Simulation summary

When CuSiO3 in P-62m is calculated with r2SCAN+U+rVV10, the volume is 12.7 Å³ per atom. When CuSiO3 (R-3) is measured, the volume is 15.50 Å³/atom (diffraction).
When La3Ni2IrO9 in No. 15 is calculated with r2SCAN+U (remark: the magnetic order is undecided), the net magnetic moment is 0.13 μB per atom.
We ran r2SCAN+U on CuZnV2O6 in No. 1 (remark: the magnetic order is undecided) and found that its largest atomic moment is 0.75 μB and its magnetisation is 0.00 T.
When In2Al in No. 129 is calculated with r2SCAN meta-GGA, the net magnetic moment is 0.00 μB per atom.
When FeCo3Rh4Si4 in No. 6 is calculated with DFT (PBEsol), the shear modulus is 88 GPa and the Young's modulus is 233 GPa.
We ran r2SCAN meta-GGA on the (122) surface of Ti3Mo13 in Amm2 and found that its surface energy is 3.18 J/m².
We ran r2SCAN meta-GGA on BeNiCr2O5 in No. 55 and found that its formation energy is -2.25 eV per atom.
When MgCd2Ge3P6 in No. 122 is calculated with HSE06 hybrid DFT, the computed band gap is 2.01 eV.
We ran r2SCAN+rVV10 on Co3Ag3Sb4 in No. 143 and found that its largest atomic moment is 0.75 μB, its magnetisation is 0.00 T and its size of the spin polarisation at Fermi level is 1 %.
We ran r2SCAN meta-GGA on PrZn3WN5 in No. 4 and found that its density is 6.81 g/cm³ and its energy above competing phases is 87 meV/atom.
We ran HSE06 hybrid DFT on Mg2ZnO3 in No. 160 and found that its computed band gap is 3.79 eV.
We ran r2SCAN meta-GGA on La2Pd3Ge in No. 166 and found that its density is 9.25 g/cm³, its energy above competing phases is 134 meV/atom, its cohesive energy is 4.81 eV/atom and its states at Fermi level is 0.66 per eV per atom.
When Cr2(CO3)3 in No. 165 is calculated with r2SCAN+U+rVV10, the computed least direct gap is 3.08 eV.
We ran r2SCAN+rVV10 on B2O2S in No. 4 and found that its formation energy is -1.85 eV per atom.
When Zn2In2Se5 in No. 194 is calculated with r2SCAN+rVV10, the net magnetic moment is 0.00 μB per atom.
We ran r2SCAN+rVV10 on the (105) surface of InSn3Sb in No. 74 and found that its work function is 4.29 eV.
We ran r2SCAN+rVV10 on B34O9S28 in No. 146 and found that its computed band gap is 2.59 eV.
When BiRuTaO7 in No. 5 is calculated with r2SCAN+rVV10, the largest atomic moment is 1.29 μB, the magnetisation is 0.00 T and the size of the spin polarisation at Fermi level is 0.00 %.
We ran r2SCAN+rVV10 on FeRuP3 in No. 36 and found that its computed band gap is 0.00 eV.
We ran r2SCAN+rVV10 on CaGeTe2 in No. 6 and found that its net magnetic moment is 0.00 μB per atom.
When AlRhZrO5 in No. 2 is calculated with r2SCAN meta-GGA, the density is 5.37 g/cm³, the energy above competing phases is 146 meV/atom and the cohesive energy is 6.20 eV/atom.
When SrTiO2(TeO3) in P21/c is calculated with r2SCAN meta-GGA, the density is 4.49 g/cm³, the energy above competing phases is 118 meV/atom and the cohesive energy is 5.33 eV/atom.
We ran r2SCAN meta-GGA on CaTaWC in No. 129 and found that its net magnetic moment is 0.00 μB per atom.
We ran r2SCAN meta-GGA on the (111) surface of CsK2LiGe2Si2 in Cmcm and found that its surface energy is 0.29 J/m².